[DFT (LDA)] SnGe₁₃ (Imm2), neutral V(Ge) center (site 1 of 7), 28-atom simulation cell: mean density of states in a window of roughly ±0.4 eV centred on EF = 0.160 states/eV per atom
[rVV10] 1T-TiSe₂, Lu(Ti) center, 25% Lu substitution: mean density of states in a window of roughly ±0.4 eV centred on EF = 0.312 states/eV per atom
[hybrid DFT (HSE06)] VRh2Ga (P4/mmm), Cu substituting for Rh, 1 in 16 (remark: doubtful: the cells may differ in a second way, such as a distortion that only some of them made, so their differences needn't come from the stated change): mean density of states in a window of roughly ±0.4 eV centred on EF = 0.374 states/eV per atom
[r²SCAN-L] Zr₆HfMg (P4/mmm), neutral Zr(Hf) center, 32-atom simulation cell: mean density of states in a window of roughly ±0.4 eV centred on EF = 1.237 states/eV per atom
[rev-vdW-DF2] PdZr₂Ge₂ (C2/m): mean density of states in a window of roughly ±0.4 eV centred on EF = 0.490 states/eV per atom
[DFT (r2SCAN)] Co₆SrS₈ (R-3), neutral V(S) center (4-fold site), 30-atom simulation cell (remark: doubtful: the average over energy may be far from the value at the Fermi level itself, and can even change the other way): mean density of states in a window of roughly ±0.4 eV centred on EF = 0.638 states/eV per atom
[DFT-PBEsol] WSi₄C₅ (R3m), P(Si) center (site 4 of 4), 1-in-16 replacement (remark: doubtful: the cells may differ in a second way, such as a distortion that only some of them made, so their differences needn't come from the stated change): mean density of states in a window of roughly ±0.4 eV centred on EF = 0.228 states/eV per atom
[rVV10] 2H-NbS₂, In(Nb) center, 1-in-8 replacement: mean density of states in a window of roughly ±0.4 eV centred on EF = 0.636 states/eV per atom
[hybrid DFT (HSE06)] A15 SnTa₃, Lu(Sn) center, 1-in-8 replacement: mean density of states in a window of roughly ±0.4 eV centred on EF = 0.726 states/eV per atom
[MGGAC] MnRbAs (P4/nmm): mean density of states in a window of roughly ±0.4 eV centred on EF = 0.311 states/eV per atom, largest on-site spin moment = 3.927 μ_B [experimental value: ordered moment = 4.05 μB (powder, for Mn, 10.6 K, neutron diffraction)]
[DFT (r2SCAN)] Mg2LaCo9 (C2/m): mean density of states in a window of roughly ±0.4 eV centred on EF = 0.852 states/eV per atom, spin polarization near the Fermi level = -62.55 %, largest on-site spin moment = 1.810 μ_B
[r²SCAN+rVV10] AlW₆Ta (P4/mmm), neutral V(W) center (site 1 of 3), 32-atom simulation cell: mean density of states in a window of roughly ±0.4 eV centred on EF = 0.656 states/eV per atom
[DFT-PBEsol] NiCo₃As₃S₅ (R3), Zn(Co) center, 1-in-6 replacement: mean density of states in a window of roughly ±0.4 eV centred on EF = 0.446 states/eV per atom
[DFT-PBEsol] YCu6O8Cl (Fm-3m): mean density of states in a window of roughly ±0.4 eV centred on EF = 0.479 states/eV per atom
[vdW-DF3-opt2] Hf2InN (R3m): mean density of states in a window of roughly ±0.4 eV centred on EF = 0.370 states/eV per atom
[optPBE-vdW] LaCu10In (Pmmm), neutral Cu vacancy (site 4 of 5), 24-atom cell: mean density of states in a window of roughly ±0.4 eV centred on EF = 0.418 states/eV per atom